| compound | space group | system | theory | remark | result | measured |
|---|---|---|---|---|---|---|
| CdZnSe2 | P-4m2 | - | GGA-PBE | - | G_H 19.88 GPa; Young's modulus (Voigt–Reuss–Hill average) 52.65 GPa; elastic stiffness constant C11 81.16 GPa; elastic stiffness constant C12 25.94 GPa; elastic stiffness constant C13 42.07 GPa | - |
| ordered Ge0.875Sn0.125 | P3m1 | +2% biaxial strain in the (0001) plane | HSE | doubtful: the step to a band edge, which was taken from another method's bands, may not hold here | calculated band gap 0.00 eV | Ge0.875Sn0.125 (alloy, Fd-3m): band gap = 0.46 eV (film, 295 K, photoluminescence peak) |
| WSiC2 | P3m1 | - | GGA-PBEsol | - | density 8.546 g/cc; average distance from each atom to its closest neighbor 1.924 angstrom; cell parameter a 3.088 angstrom; c 16.66 angstrom; average of the 4 shortest interatomic distances from the W site 2.042 angstrom | - |
| Se | P3121 | - | PBE+D3(BJ) | - | calculated band gap 0.42 eV | Se (trigonal): band gap = 1.8 eV (300 K, direct) |
| SiBr3 | C2/m | - | SevenNet-l3i5+D3(BJ) (machine-learned potential) | - | mean atomic volume 33.7 A^3/atom | volume = 33.76 Å³/atom (173 K, diffraction) |
| TaNbO5 | Pm | +1% uniaxial strain along [100] | rev-vdW-DF2 | - | average electron effective mass 0.63 m₀ | - |
| LaY4P5 | R-3m | - | SevenNet-0 (machine-learned potential) | - | lowest Γ-point phonon frequency excluding acoustic modes (imaginary reported as negative) 60.83 1/cm | - |
| Li2S3 | Cmc21 | - | r2SCAN+D3(BJ) | - | average electron effective mass 0.62 m₀ | - |